* face-centered cubic rhodium metal: GFN1-xTB (tight binding) modulus of rigidity (Hill average) 83.35 GPa, polycrystalline Young's modulus (Hill) 218.5 GPa, elastic tensor component C11 295.5 GPa, elastic tensor component C12 140.9 GPa, elastic tensor component C44 87.65 GPa [experiment: shear modulus = 154.2 GPa, Young's modulus = 378 GPa (fcc, 293 K, dynamic), C11 = 413 GPa (single crystal), C12 = 193.5 GPa (single crystal, 300 K), C44 = 184.1 GPa (single crystal, 300 K)]
* CaO₆Ru₂Sr (Imm2), uniaxially strained by +1.5% along [100]: PBEsol average volume per atom 11.7 Å3/atom
* Bi₂Re₃S₃ (P6̄2m): PBEsol average volume per atom 19.2 Å3/atom
* CdMnO₃ (I4/mcm): r2SCAN (remark: doubtful) hole conductivity effective mass (directional harmonic mean) 2.388 m_e
* Co₂CuHf (P3m1), lattice parameters set to TiCo₂Cu values: PW91 net magnetization 0.78 μB/atom
* AlCu (R3̄m), -0.5% equibiaxial strain in (101̄0): PBE electronic DOS in a window of about ±0.2 eV centered on the Fermi energy 0.316 states/eV per atom, ΔE vs. the undeformed cell 0.284 meV atom⁻¹, average in-plane stress (tensile positive) -0.729 GPa
* Al₈CuMo₂Ni (P4/mmm), -3.6% equibiaxial strain in (100): PBE electronic DOS in a window of about ±0.4 eV centered on the Fermi energy 0.212 states/eV per atom
* C₄Ge₄Hf₃Si₅ (Pm): PBEsol electronic DOS in a window of about ±0.4 eV centered on the Fermi energy 0.320 states/eV per atom
* Co₈Nb₃Ti (P4̄m2), -1.5% equibiaxial strain in (001): PBE (remark: doubtful) net magnetization 0.24 μB/atom
* BiLi₆Sb (R3̄m), -0.5% equibiaxial strain in (0001): r2SCAN hole conductivity effective mass (directional harmonic mean) 0.252 m_e, ΔE vs. the undeformed cell 0.413 meV atom⁻¹, average in-plane stress (tensile positive) -0.455 GPa
* N₂RuZr (R3̄m): PBEsol average volume per atom 10.3 Å3/atom
* Ge₃N₈Si₃ (Pm), +2% equibiaxial strain in (010): HSE06@PBE calculated minimum direct band gap 4.387 eV
* CNbZr₂ (P6₃/mmc): PET-OMat-S (machine-learned potential) modulus of rigidity (Hill average) 25.30 GPa, polycrystalline Young's modulus (Hill) 71.52 GPa, elastic tensor component C11 190.8 GPa, elastic tensor component C12 162.9 GPa, elastic tensor component C13 76.26 GPa, elastic tensor component C33 227.8 GPa
* SnPtS2Se2, sheet, +0.8% biaxial strain in its plane: HSE06 (remark: doubtful: the k-points may have missed a band edge, or a crossing of bands) electron affinity χ 4.55 eV
* GeN₄Si₂Zn (I4̄), under uniaxial strain of -3% in the [001] direction, other dimensions fixed: optB88-vdW electronic DOS in a window of about ±0.2 eV centered on the Fermi energy 0.068 states/eV per atom
* In₄S (P4̄2₁c): r2SCAN electronic DOS in a window of about ±0.2 eV centered on the Fermi energy 0.391 states/eV per atom